Calculated properties

Sc3GaO (P63/mmc, #194)
functional: AM05
mean atomic volume: 16.2 Å³/atom

KSnH (P21/m)
functional: PBEsol
K_0: 16 GPa

Y3Co2Ga (P4/mmm, #123), biaxially strained by -2.25% in the (001) plane, cell otherwise fixed
functional: r²SCAN+rVV10
average DOS within approximately ±0.2 eV of the Fermi level: 0.483 states/eV per atom
spin polarization P close to the Fermi level: -3.86 %
maximum local spin moment: 1.442 μ_B

Ta (Im-3m)
functional: HSE06
mean atomic volume: 18.1 Å³/atom
experiment: volume = 18.06 Å³/atom (diffraction)

ScAl3N4 (R3m, #160), biaxially strained by +1.5% in the (0001) plane, cell otherwise fixed
functional: r²SCAN
remark: without LO-TO splitting
ω_max(Γ): 811 cm-1

Ni2CuAl3 (Cmmm, #65), at 10 gigapascals
functional: PBEsol
average DOS within approximately ±0.2 eV of the Fermi level: 0.257 states/eV per atom

ZrRuRhGa (F-43m, #216)
functional: BEEF-vdW
Poisson's ratio from the Hill-averaged bulk and shear moduli: 0.295
polycrystalline P-wave velocity: 5.586 km s⁻¹
transverse sound velocity v_t of the polycrystalline aggregate: 3.014 km s⁻¹
θ_D from elastic constants: 399.0 K

HfZrGe2O8 (I-4m2, #119), -1.5% (100) biaxial strain
functional: ωB97X
computed smallest direct gap: 11.77 eV

Mg2ScSn (P4/mmm, #123), -1.2% (001) biaxial strain
functional: r²SCAN+SOC
average DOS within approximately ±0.2 eV of the Fermi level: 0.344 states/eV per atom
average v_F: 6.843 10⁵ m/s
E(ε) − E(0): 3.000 meV/atom
half-trace of the in-plane stress tensor (compression negative): -1.900 GPa

Zr2Ti2GeSi (P4mm, #99), biaxially strained by +2% in the (001) plane, cell otherwise fixed
functional: r²SCAN
average DOS within approximately ±0.2 eV of the Fermi level: 0.844 states/eV per atom
E(ε) − E(0): 13.37 meV/atom
half-trace of the in-plane stress tensor (compression negative): 5.698 GPa

Cu2HgSnS4 (I-4, #82)
functional: PBEsol
mean atomic volume: 20.8 Å³/atom

Na2ThAs2 (P-3m1), -1.2% biaxial strain in the (11-20) plane
functional: HSE06
mean atomic volume: 25.9 Å³/atom

Te4As3PI4 (P3m1, #156)
functional: rVV10
C33: 36.04 GPa
C44: 13.85 GPa
maximum zone-centre vibrational frequency of the computational cell: 239.3 cm-1
enthalpy of mixing ΔH_mix from the P3m1 end members TeAsI and TePI: -1.248 meV/atom
Poisson's ratio from the Hill-averaged bulk and shear moduli: 0.264

Cu2Al2SO3 (Pm)
functional: r²SCAN
remark: doubtful
orientationally averaged electronic relative permittivity ε_r,∞: 6.097
n_avg (long-wavelength limit, mean over directions): 2.469

Mg6NiPtPd4 (I4/mmm), +0.8% uniaxial strain along [001]
functional: HSE06
average DOS within approximately ±0.4 eV of the Fermi level: 0.237 states/eV per atom
E(ε) − E(0): 0.236 meV/atom
tension-positive uniaxial stress: 0.698 GPa

MgSnSi2Sb4 (I-4)
functional: r²SCAN
remark: doubtful: it relaxed to a cell whose proportions differ from the given one's by over 8%
average DOS within approximately ±0.2 eV of the Fermi level: 0.288 states/eV per atom

MoCoRh5Ge (Pmmm, #47)
functional: r²SCAN
lowest zone-center optical phonon frequency (negative if imaginary): 93.03 cm-1

Ba3Hf2TiO9 (P-3m1)
functional: HSE06
D_calc: 7.681 g cm⁻³
mean distance to the closest neighbouring atom: 2.195 Å
a-axis lattice constant: 5.806 Å
c-axis lattice parameter: 7.116 Å
average distance from the Ti site to its 6 nearest neighbors: 1.985 Å

Sc2HfN3 (I4/mmm, #139)
functional: HSE06
remark: without LO-TO splitting
ω_max(Γ): 597 cm-1

LaYGaSi (Amm2, #38)
functional: MACE-MPA-0 (machine-learned potential)
mean atomic volume: 24.8 Å³/atom

PdAuZn10 (C2/m, #12)
functional: HISS
mean atomic volume: 14.5 Å³/atom

Hf6PtAl2 (P-62m, #189), biaxially strained by -3% in the (11-20) plane, cell otherwise fixed
functional: SevenNet-0 (machine-learned potential)
lowest zone-center optical phonon frequency (negative if imaginary): 47.37 cm-1

Sr6GeO8 (Fm-3m, #225)
functional: PBEsol
m_e*: 0.38 m₀

zinc-blende ZnS (F-43m, #216), ε_[001] = -2%, uniaxial
functional: r²SCAN+D4
total (electronic + ionic) dielectric constant: 8.4
experiment: unstrained ZnS (β, F-43m): static permittivity = 8.6 (300 K)